First-principles data

Within DFT (LDA), Ti3Ir (P4/mmm, tetragonal) is found to have a speed of sound (shear waves, polycrystal) of 2.766 km s⁻¹ and a Debye temperature from elastic constants of 376.9 K. In experiments on Ti3Ir (Pm-3n), the Debye temperature is 238 K (calorimetric, specific heat).
Within r2SCAN-L, TaMoCo10 (R-3) is found to have a density of states within about 0.4 eV of the Fermi energy of 1.103 states/eV per atom, an electron spin polarization in an energy window around EF of -40.48 % and a largest single-site spin moment (m_max) of 1.296 μB.
Within r2SCAN+rVV10, YCoIn (C2/m) is found to have a density of states within about 0.2 eV of the Fermi energy of 0.862 states/eV per atom.
Fe3B (Pnma, orthorhombic) was studied in DFT-PBEsol, where its distance from boron to the furthest atom in its first coordination sphere equals 2.462 Å.
Within DFT-r2SCAN, FeNi2Ga (P4/mmm) (remark: doubtful) is found to have a μ_orb of the most magnetic element of 0.046 μB.
Within MACE-MPA-0 (machine-learned potential), BaPd2S4 (P21/m, monoclinic) is found to have an average volume per atom of 23.3 Å^3/atom.
Within DFT-PBEsol, Li3CrO8 (I-42m, tetragonal) is found to have a mass per unit volume of 2.875 g/cm3, a nearest-neighbor distance averaged over all atoms of 1.632 Å, a length of lattice vector a of 5.465 Å, a c lattice constant of 7.768 Å and an average Li-site bond length (first coordination sphere) of 2.495 Å.
AuAg (Pm-3m, cubic) was studied in BEEF-vdW, where its average volume per atom equals 18.8 Å^3/atom.
Within DFT (LDA), MgZnSSe (Pm, monoclinic) (biaxially strained by -1.6% in the (001) plane) is found to have a calculated Eg of 1.92 eV.
Mo2CrMn (Fm-3m, cubic) was studied in WC, where its density of states within about 0.2 eV of the Fermi energy equals 1.029 states/eV per atom and its mean Fermi velocity ⟨vF⟩ equals 3.161 10⁵ m/s.
Within DFT-PBEsol, zircon-type GdVO4 (+0.5% strain applied along the [110] axis) is found to have an average Poisson strain of -0.211 %.
ordered GeSe0.5Te0.5 (Pmn21, orthorhombic) was studied in rev-vdW-DF2, where its E_f equals -0.14 eV atom⁻¹.
Within DFT-PBEsol, Pb5BeS3Se3 (P3m1, trigonal) is found to have an E_f of -0.36 eV atom⁻¹.
Within DFT-PBEsol, TaAgCu (P4/nmm, tetragonal) (-1.5% strain applied along the [100] axis) is found to have a density of states within about 0.2 eV of the Fermi energy of 0.402 states/eV per atom, an energy relative to the unstrained structure of 2.157 meV/atom and an axial stress under uniaxial loading (tensile positive) of -3.152 GPa.
Mg3Cd3Se5Te (P3m1, trigonal) was studied in PET-OMat-S (machine-learned potential), where its bulk modulus B0 equals 42 GPa.
Within DFT-r2SCAN, CaCuF6 (C2/m, monoclinic) is found to have a magnetization M of 0.12 μ_B/atom.
Within r2SCAN-L, CaSc2O4 (Fd-3m, cubic) is found to have an average volume per atom of 13.3 Å^3/atom. Measurements on CaSc2O4 (Pnma) find a volume of 12.20 Å³/atom (diffraction).
W2Ru5Pt (Amm2) was studied in PET-OMat-S (machine-learned potential), where its bulk modulus B0 equals 284 GPa.
LiSeAsS (Cm) was studied in DFT-r2SCAN, where its E_f equals -0.69 eV atom⁻¹.
Within mBJ, SnCd3S4 (Pm) (remark: doubtful) is found to have a CBM effective mass of 0.53 m0.
Cs2KVBr6 (Fm-3m, cubic) was studied in MACE-MPA-0 (machine-learned potential) (remark: without LO-TO splitting), where its highest-frequency Γ mode without LO–TO splitting equals 235 cm⁻¹.
Cs2CeI6 (P-3m1, trigonal) was studied in DFT-r2SCAN (remark: doubtful), where its hole effective mass (harmonic mean over directions) equals 1.042 m0.
Cd3GeS3Te (Amm2, orthorhombic) was studied in DFT-PBEsol, where its calculated Eg equals 0.78 eV.
CTe2 (Pbcn, orthorhombic) was studied in r2SCAN+D3(BJ) (remark: doubtful), where its CBM effective mass equals 0.70 m0.
Within PET-OMat-S (machine-learned potential), TiCo5Pt4 (P4/mmm, tetragonal) is found to have an elastic stiffness c11 of 118.1 GPa, an elastic stiffness c12 of 242.8 GPa, an elastic stiffness c13 of 151.2 GPa, an elastic stiffness c33 of 264.4 GPa and an elastic stiffness c44 of 97.84 GPa.
Within GFN1-xTB (tight binding), ordered Sn0.625Si0.375 (P-4m2, tetragonal) is found to have an elastic stiffness c44 of 25.86 GPa, a Hill-averaged Poisson ratio of 0.356, an empirically predicted hardness HV of 3.076 GPa, a longitudinal acoustic velocity (polycrystalline average) of 4.316 km s⁻¹, a speed of sound (shear waves, polycrystal) of 2.042 km s⁻¹ and a Debye temperature from elastic constants of 223.2 K.
Hf2Zr6ON (Fm-3m) (+1% uniaxial strain along [110]) was studied in DFT-PBEsol, where its average volume per atom equals 18.2 Å^3/atom.
TiSnS4 (I-4, tetragonal) was studied in GW (G₀W₀@PBE), where its calculated direct band gap equals 2.537 eV.
Within DFT-PBEsol, γ′-Ni3Al (-1.6% strain applied along the [111] axis) is found to have a magnetization M of 0.17 μ_B/atom. In experiments on unstrained Ni3Al (Pm-3m), the net moment is 0.0563 μB/atom (at a low temperature).
Within r2SCAN+SOC, AgAlS2 (Pna21, orthorhombic) (+3% strain applied along the [001] axis) (remark: doubtful) is found to have a hole effective mass (harmonic mean over directions) of 1.195 m0.
Pt2PdTeSe5 (Cm, monoclinic) was studied in DFT-HSE06 (remark: doubtful: it relaxed to a cell whose proportions differ from the given one's by over 8%), where its E_f equals -0.42 eV atom⁻¹.
Within DFT-r2SCAN, HfTiCo2B6 (C2/m) (at 2.5 GPa) is found to have a distance from cobalt to the furthest atom in its first coordination sphere of 2.266 Å and a ΔV/V0 of -0.905 %.